{"formula": "Al2CdZn3P2N8", "sg": "#1", "xc": "PBEsol", "volume per atom [A^3/atom]": 11}
{"formula": "KAuO2", "sg": "Cmcm", "xc": "PET-OMAD-S (machine-learned potential)", "volume per atom [A^3/atom]": 19, "experiment": "KAuO2 (Pmmm): volume 15.75 Å³/atom (diffraction)"}
{"formula": "Hg2CdSe2Te", "sg": "#36", "xc": "PET-OMAD-S+D3(BJ) (machine-learned potential)", "formation energy from the elements [eV/atom]": -0.2}
{"formula": "V4SeS7", "sg": "#160", "xc": "rVV10", "mixing enthalpy with respect to R-3m VSe2 and R-3m VS2 [meV atom⁻¹]": -1.718, "polycrystalline Poisson's ratio ν (Hill average)": 0.270}
{"formula": "Pt2Mo2TiHf3", "sg": "#107", "xc": "r2SCAN", "volume per atom [A^3/atom]": 17}
{"formula": "AlB7N8", "sg": "#156", "case": "under biaxial strain of +1% in the (0001) plane", "xc": "HSE06", "computed smallest direct gap [eV]": 6.426}
{"formula": "Al4As3Sb", "sg": "#25", "case": "under biaxial strain of -0.5% in the (001) plane", "xc": "r2SCAN", "lowest zone-center optical phonon frequency (negative if imaginary) [1/cm]": 72.46, "mean κ_lat (T = 300 K) [W/m·K]": 51.65, "directionally averaged lattice thermal conductivity at 300 K without isotope scattering [W/m·K]": 52.49}
{"formula": "GaFe5", "sg": "#65", "case": "under biaxial strain of +1.6% in the (001) plane, other dimensions fixed", "xc": "r2SCAN", "lowest zone-center optical phonon frequency (negative if imaginary) [1/cm]": 96.47}